How well do first-principles methods describe Cr2AlC MAX phase (P63/mmc)?

Band gap
- calculated, MS2: 0.00 eV
- calculated, WC: 0.00 eV
- calculated, DFT-LDA: 0.00 eV
- calculated, r2SCAN+rVV10: 0.00 eV
- calculated, DFT (PBE): 0.00 eV
- calculated, HSE06 hybrid DFT: 0.00 eV
- calculated, PBEsol+DMFT: 0.00 eV
- calculated, r2SCAN meta-GGA: 0.00 eV
- calculated, optB86b-vdW: 0.00 eV
- calculated, DFT (PBEsol): 0.00 eV
- lab: 0 eV (a metal, no gap)

Bulk modulus
- calculated, PBE+D3: 191 GPa
- calculated, DFT (PBEsol): 203 GPa
- calculated, MS2: 169 GPa
- calculated, DFT (PBE): 176 GPa
- calculated, DFT-LDA: 214 GPa
- calculated, rVV10: 175 GPa
- calculated, vdW-DF3-opt2: 183 GPa
- calculated, SCAN: 171 GPa
- calculated, PBEsol, Reuss's bound at 300 K, on the crystal relaxed again in that: 193 GPa
- calculated, r2SCAN meta-GGA: 167 GPa
- calculated, optB86b-vdW: 181 GPa
- calculated, HSE06 hybrid DFT: 220.1 GPa
- calculated, r2SCAN+D4: 171 GPa
- calculated, r2SCAN+D3: 173 GPa
- lab: 138 GPa (sound velocities)
- lab: 165 GPa (MAX phase)
- lab: 166 GPa (anvil cell compression)

Density
- calculated, DFT (PBEsol): 5.51 g/cm³
- calculated, DFT-LDA: 5.65 g/cm³
- calculated, DFT (PBE): 5.32 g/cm³
- calculated, r2SCAN+rVV10: 5.31 g/cm³
- calculated, r2SCAN meta-GGA: 5.27 g/cm³
- lab: 5.1 g/cm³

Lattice constant c
- calculated, revPBE+D3: 12.56 Å
- calculated, AM05: 12.61 Å
- calculated, PBE0: 12.97 Å
- calculated, HSE06 hybrid DFT: 13.03 Å
- calculated, r2SCAN+D3: 12.73 Å
- calculated, r2SCAN meta-GGA: 12.63 Å
- calculated, SCAN: 12.73 Å
- calculated, r2SCAN+rVV10: 12.77 Å
- calculated, DFT (PBEsol): 12.6 Å
- calculated, rVV10: 12.76 Å
- calculated, MS2: 12.79 Å
- calculated, DFT (PBE): 12.69 Å
- calculated, PBE+D3: 12.6 Å
- calculated, DFT-LDA: 12.48 Å
- lab: 12.8 Å
- lab: 12.818 Å (polycrystal)
- lab: 12.83 Å (powder XRD)

Lattice constant a
- calculated, DFT (PBEsol): 2.812 Å
- calculated, vdW-DF-cx: 2.823 Å
- calculated, r2SCAN+rVV10: 2.845 Å
- calculated, rev-vdW-DF2: 2.834 Å
- calculated, optB86b-vdW: 2.834 Å
- calculated, HSE06+D3: 2.831 Å
- calculated, DFT (PBE): 2.842 Å
- calculated, HSE06 hybrid DFT: 2.883 Å
- calculated, PBE0: 2.861 Å
- calculated, r2SCAN+D3: 2.837 Å
- calculated, r2SCAN meta-GGA: 2.829 Å
- calculated, LAK: 2.866 Å
- calculated, DFT-LDA: 2.79 Å
- calculated, PBE+D3: 2.816 Å
- lab: 2.86 Å (H phase)
- lab: 2.863 Å (powder XRD)
- lab: 2.858 Å (polycrystal)
- lab: 2.859 Å (hexagonal 211 MAX phase, ceramic, low-incidence XRD)

Transverse speed of sound
- calculated, DFT (PBE): 4.97 km/s
- calculated, r2SCAN meta-GGA: 5.04 km/s
- calculated, MS2: 5 km/s
- calculated, DFT-LDA: 5.19 km/s
- calculated, HSE06 hybrid DFT: 5.431 km/s
- calculated, r2SCAN+rVV10: 5.07 km/s
- calculated, RPBE: 4.9 km/s
- calculated, revPBE: 4.92 km/s
- calculated, DFT (PBEsol): 5.15 km/s
- calculated, vdW-DF3-opt2: 5.01 km/s
- calculated, AM05: 5.18 km/s
- calculated, LAK: 4.83 km/s
- calculated, optB88-vdW: 4.91 km/s
- calculated, BEEF-vdW: 4.97 km/s
- lab: 4770 m/s, or 4.77 km/s (211 MAX phase)
- lab: 4.45 km/s (polycrystal, ultrasonic speeds of sound)